First-principles data

[PBE] ordered Sn0.5Si1.5GeC in P3m1: volume = 17.4 Å³ per atom
[r2SCAN] ZnTe in F-43m: volume = 28.6 Å³ per atom [measured: volume = 28.08 Å³/atom (diffraction)]
[PBEsol] ordered In0.5Al0.5N in R-3m, (0001) biaxial strain, ε = +0.5%: volume = 10.5 Å³ per atom
[MACE-MPA-0 (machine-learned potential)] ordered Mg0.75Zn0.25O in P4/mmm: volume = 9.8 Å³ per atom
[PBEsol] ordered Sr0.5Ca0.5Cd2Sb2 in P-3m1, (0001) biaxial strain, ε = -1%: volume = 28.4 Å³ per atom
[r2SCAN] delta-WN, [1-100] axis strained uniaxially by +1%: volume = 10.3 Å³ per atom [measured: unstrained WN (P-6m2): volume = 10.23 Å³/atom (diffraction)]
[PBE] Cu6SeO5 in P3m1, at 1.5 GPa: volume = 13.1 Å³ per atom
[PBEsol] LaB6 in Pm-3m, (111) biaxial strain, ε = -3%: volume = 9.7 Å³ per atom [measured: unstrained LaB6 (Pm-3m): volume = 10.26 Å³/atom (diffraction)]
[PBEsol] Hf2N2S in P63/mmc, (0001) biaxial strain, ε = -3%: volume = 13.3 Å³ per atom
[PBE] 3R-CuInO2, (11-20) biaxial strain, ε = +0.75%: volume = 14.5 Å³ per atom [measured: unstrained CuInO2 (R-3m): volume = 13.60 Å³/atom (diffraction)]
[PBEsol] Pd2CoNiO4 in P2/m: volume = 10.3 Å³ per atom
[EAM (force field)] Ag in C2/m: volume = 17.1 Å³ per atom [measured: Ag (Fm-3m): volume = 16.87 Å³/atom (diffraction)]
[PET-MAD-S 1.6 (machine-learned potential)] TaW3Ge2Si6 in Cm: volume = 14.0 Å³ per atom
[PBE] ordered PtGe0.5Si0.5 in P21/m, (010) biaxial strain, ε = +3%: volume = 16.6 Å³ per atom
[PET-OMat-S+D3(BJ) (machine-learned potential)] Al2NP in R3m: volume = 14.8 Å³ per atom
[SevenNet-0 (machine-learned potential)] magnetite (Fe3O4) in Fd-3m, (001) biaxial strain, ε = +1.6%: volume = 11.4 Å³ per atom [measured: unstrained Fe3O4 (Fd-3m): volume = 10.49 Å³/atom (diffraction)]